Calculated properties

CuHg2AlSe4 (space group I-42m) was studied in PET-OMat-S (machine-learned potential), where its bulk modulus B0 equals 51 GPa.
the hafnium zirconium lead oxide HfZr₂PbO₈ (space group I4̄2m, no. 121) was studied in hybrid DFT (HSE06), where its calculated energy band gap equals 3.59 eV.
HfGeO4 (space group P21212) was studied in PET-OMat-S (machine-learned potential), where its bulk modulus B0 equals 199 GPa. In the lab, HfGeO4 (I41/a) shows a bulk modulus of 242 GPa.
Within BEEF-vdW, the cesium potassium gold phosphide CsKAuP (space group Ama2, no. 40) is found to have a ΔEf of -0.48 eV atom⁻¹.
Within PET-MAD-S 1.6 (machine-learned potential), Zn₄S₂SeTe (space group R3m, no. 160) is found to have a bulk modulus B0 of 62 GPa.
AlBAs₂ (space group P4̄m2, no. 115) ((100) plane strained biaxially by -3%) was studied in DFT (LDA) (remark: doubtful: the gap is so narrow that the bands may be crossed or inverted), where its calculated minimum direct band gap equals 0.077 eV.
Ag₂Ga₂SSe₃ (space group C2, no. 5) ((001) biaxial strain, ε∥ = +1.6%, ε⊥ = 0) was studied in DFT-PBEsol, where its wavenumber of the lowest-lying optical phonon at the Brillouin zone centre (negative if imaginary) equals 27.51 1/cm.
Within PET-OMat-S (machine-learned potential), W2IrRh5 (space group Amm2) is found to have a volume of 14.4 Å³/atom.
AuInSTe (space group I2₁2₁2₁, no. 24) (same cell size and shape as AgInSTe) was studied in DFT (r2SCAN), where its avg. NN distance rNN equals 2.607 Å and its average distance from the Au site to its 4 nearest neighbors equals 2.661 Å.
Ba4As2HBr (space group R-3m) was studied in DFT-PBEsol, where its volume equals 33.2 Å³/atom.
VZn3 (space group Fmmm) was studied in DFT (r2SCAN), where its density of states within about 0.4 eV of the Fermi energy equals 0.477 states/eV per atom, its degree of spin polarisation around EF equals 51.94 %, its largest normal-mode wavenumber at the simulation cell's Brillouin-zone center equals 254.4 1/cm and its max. atomic spin moment ms equals 2.327 μ_B.
Within WC, K₂LiBi intermetallic (space group Cmcm, no. 63) is found to have a ΔEf of -0.44 eV atom⁻¹.
Within DFT (r2SCAN), the hafnium palladium nickel germanide HfPdNi₂Ge₂ (space group P4mm, no. 99) ((001) biaxial strain, ε∥ = +3%, ε⊥ = 0) is found to have a density of states within about 0.2 eV of the Fermi energy of 0.950 states/eV per atom, a Drude plasma energy ħω_p averaged over directions of 3.595 eV, an unscreened plasma energy in the basal plane of 3.961 eV, an orientation-averaged ρλ product of 11.81 10⁻¹⁶ Ω m², a resistivity–mean free path product in the basal plane of 10.09 10⁻¹⁶ Ω m² and a ρ × λ parallel to the c axis of 17.95 10⁻¹⁶ Ω m².
ZnSiAs₂ (space group R3m, no. 160) (at a pressure of 3 GPa) was studied in hybrid DFT (HSE06), where its density of states within about 0.2 eV of the Fermi energy equals 0.040 states/eV per atom.
the barium nickel fluoride BaNiF₆ (space group R3̄m, no. 166) was studied in DFT-PBEsol, where its ΔEf equals -2.48 eV atom⁻¹.
Within DFT (r2SCAN), rhombohedral LaAlO₃ ((101̄0) plane strained biaxially by +0.8%) is found to have a wavenumber of the lowest-lying optical phonon at the Brillouin zone centre (negative if imaginary) of 50.10 1/cm, a lattice thermal conductivity (κxx + κyy + κzz)/3 at room temperature of 9.905 W/m-K and an orientation-averaged phonon thermal conductivity at room temperature for isotopically pure material of 9.914 W/m-K. In the lab, unstrained LaAlO3 (R-3c) shows a thermal conductivity of 11.5 W/(m K) (295 K, dc heated bar).